Volume: theory against experiment

MnSbSe2Br (Pnma)
- experiment: 25.57 Å³/atom (diffraction)
- calculated, r2SCAN+rVV10: 25.14 Å³/atom

KAs4O6Br (P6/mmm)
- experiment: 17.91 Å³/atom (diffraction)
- experiment: 17.86 Å³/atom (diffraction)
- calculated, r²SCAN: 18.07 Å³/atom
- calculated, vdW-DF3-opt2: 17.87 Å³/atom
- calculated, DFT-LDA: 16.94 Å³/atom
- calculated, HSE: 18.49 Å³/atom
- calculated, vdW-DF-cx: 17.87 Å³/atom
- calculated, GGA-PBE: 19.19 Å³/atom
- calculated, rev-vdW-DF2: 18.06 Å³/atom
- calculated, GGA-PBEsol: 18.02 Å³/atom

MnSb2S4 (Pnma)
- experiment: 22.45 Å³/atom (diffraction)
- calculated, r2SCAN+rVV10: 22.32 Å³/atom
- calculated, r²SCAN: 23.13 Å³/atom

C6H4SBr2 (P21/c)
- experiment: 14.62 Å³/atom (173 K, diffraction)
- calculated, HSE06+D3: 15.02 Å³/atom
- calculated, rVV10: 14.02 Å³/atom
- calculated, PET-MAD-S 1.6+D3(BJ) (machine-learned potential): 14.21 Å³/atom
- calculated, r2SCAN+rVV10: 13.94 Å³/atom
- calculated, r2SCAN+D3(BJ): 14.15 Å³/atom

B3N3H6 (P43212)
- experiment: 10.14 Å³/atom (diffraction)
- calculated, r2SCAN+D3(BJ): 9.148 Å³/atom
- calculated, r2SCAN+D4: 9.25 Å³/atom
- calculated, PET-MAD-S 1.6+D3(BJ) (machine-learned potential): 9.418 Å³/atom
- calculated, HSE06+D3(BJ): 9.449 Å³/atom
- calculated, rVV10: 9.174 Å³/atom
- calculated, r2SCAN+rVV10: 9.05 Å³/atom

C13SbN2H11Br2 (Cm)
- experiment: 12.23 Å³/atom (120 K, diffraction)
- calculated, r²SCAN: 13.05 Å³/atom
- calculated, r2SCAN+rVV10: 11.96 Å³/atom
- calculated, PET-MAD-S 1.6 (machine-learned potential): 13.19 Å³/atom
- calculated, GGA-PBEsol: 13.2 Å³/atom
- calculated, HSE: 14.9 Å³/atom
- calculated, BEEF-vdW: 13.68 Å³/atom

Pb2EuAl3O8 (Pn-3m)
- experiment: 15.11 Å³/atom (diffraction)
- calculated, r²SCAN: 15.28 Å³/atom

Magnéli phase V8O15
- experiment: 9.90 Å³/atom (diffraction)
- calculated, r²SCAN: 9.93 Å³/atom
- calculated, r2SCAN+U: 10.05 Å³/atom
- calculated, GGA-PBEsol: 9.752 Å³/atom
- calculated, SevenNet-l3i5 (machine-learned potential): 10.59 Å³/atom

C11H7Cl3N2O (P-1)
- experiment: 12.67 Å³/atom (294 K, diffraction)
- calculated, r2SCAN+rVV10: 11.75 Å³/atom

Na2ZrSi4O11 (C2/c)
- experiment: 12.78 Å³/atom (diffraction)
- calculated, r²SCAN: 13.13 Å³/atom

C10H14Cl2N2O2Pd (P-1)
- experiment: 10.89 Å³/atom (296 K, diffraction)
- calculated, r2SCAN+rVV10: 10.06 Å³/atom

EuPb (P4/mmm)
- experiment: 31.31 Å³/atom (diffraction)
- calculated, r2SCAN+rVV10: 30.43 Å³/atom
- calculated, r²SCAN: 31.24 Å³/atom
- calculated, GGA-PBE: 31.75 Å³/atom